La4TiCAs4 (P-6m2) was studied in optB86b-vdW (remark: doubtful), where its density of states N(E) averaged over approximately E_F ± 0.2 eV equals 0.332 states/eV per atom.
ordered Sn0.5Si0.5O2 (P2, monoclinic) (+1.6% (100) biaxial strain) was studied in GGA-PBEsol, where its strain energy per atom equals 0.975 meV per atom and its average in-plane stress (tensile positive) equals 0.876 GPa.
Within GGA-PBE, WMo2AlN4 (Cm, monoclinic) (+2.25% (001) biaxial strain) is found to have a volume of 12.9 Å^3/atom.
Within PET-OMAD-S (machine-learned potential), Li2CdSiO4 (C2/m, monoclinic) (-2.4% (001) biaxial strain) is found to have a strain energy per atom of 8.499 meV per atom and an average in-plane stress (tensile positive) of -6.211 GPa.
ZrMn4Al8 (I4/mmm, tetragonal) was studied in BLYP, where its theoretical band gap equals 0.00 eV.
W6Mo (Fmmm, orthorhombic) (+1.5% uniaxial deformation along [010], cell otherwise fixed) was studied in GGA-PBEsol, where its theoretical band gap equals 0.00 eV.
GeSiS4 (I-4) (+1% biaxial strain in the (001) plane) was studied in HSE06@PBE, where its theoretical band gap equals 3.45 eV.
Ga2AlP3 (R3, rhombohedral) was studied in HSE06@PBE, where its theoretical band gap equals 2.24 eV.
ordered GaP0.6As0.4 (R3m, rhombohedral) (-1.2% (0001) biaxial strain) was studied in PW91, where its hole conductivity effective mass (directional harmonic mean) equals 0.150 m₀.
Within GGA-PBEsol, Pb3Ge3WO12 (R3) (+2% biaxial strain in the (0001) plane, other dimensions held) (remark: doubtful) is found to have a hole conductivity effective mass (directional harmonic mean) of 5.541 m₀.
Al5NP3As (Imm2) was studied in PET-OMat-S (machine-learned potential), where its E_f equals -0.60 eV atom⁻¹.
Pb3GeO4 (Cm, monoclinic) was studied in rev-vdW-DF2, where its theoretical band gap equals 1.52 eV.
La2Cu9Mn3P7 (Pm, monoclinic) was studied in GGA-PBE, where its net spin moment equals 0.21 Bohr magnetons per atom.
SrCuOS (Pm, monoclinic) was studied in RPBE, where its density of states N(E) averaged over approximately E_F ± 0.2 eV equals 0.378 states/eV per atom.
CuGaF4 (Cmmm, orthorhombic) was studied in GGA-PBE, where its volume equals 13.2 Å^3/atom.
Within GGA-PBEsol, ordered Hf0.25Ti0.5Zr0.25O2 (Pmm2, orthorhombic) (+3.6% shear deformation between [010] and [001]) is found to have a m_e* of 0.72 m₀.
Within LDA, ordered Sn0.5Ge0.5 (P63mc, hexagonal) (uniaxially strained by -1.6% along [11-20]) (remark: without LO-TO splitting) is found to have a highest-frequency Γ mode without LO–TO splitting of 243 cm⁻¹.
PbSi3CGe3 (Pmm2) (+2% biaxial strain in the (100) plane) was studied in LDA, where its density of states N(E) averaged over approximately E_F ± 0.2 eV equals 0.211 states/eV per atom.
ordered PbS0.5Se0.5 (P4/mmm, tetragonal) (+2.4% (110) biaxial strain) was studied in HSE, where its theoretical band gap equals 0.64 eV. Experiment gives unstrained PbS0.5Se0.5 (alloy, Fm-3m) a band gap of 0.33 eV (300 K).
V3Se4 (C2/m, monoclinic) (-1% (001) biaxial strain) was studied in GGA-PBEsol, where its net spin moment equals 0.27 Bohr magnetons per atom.
Fe3AlH (Pm-3m, cubic) (uniaxially strained by -0.8% along [110]) was studied in LDA, where its density of states N(E) averaged over approximately E_F ± 0.2 eV equals 0.986 states/eV per atom, its spin polarisation of the electronic states near the Fermi level equals -57.50 % and its maximum site-projected spin moment equals 1.980 μ_B.
Within WC+SOC, Fe (Fm-3m, cubic) (remark: doubtful) is found to have a density of states N(E) averaged over approximately E_F ± 0.2 eV of 1.620 states/eV per atom and an avg. Fermi velocity v_F of 3.707 10⁵ m/s.
Within GGA-PBEsol, Sc2AlIn3N6 (P1) (at 7.5 GPa) is found to have a volume of 13.6 Å^3/atom.
Within PBE+rVV10L, ordered Sn0.5Ge0.5Se0.75Te0.25 (Pm, monoclinic) is found to have a hole conductivity effective mass (directional harmonic mean) of 0.294 m₀.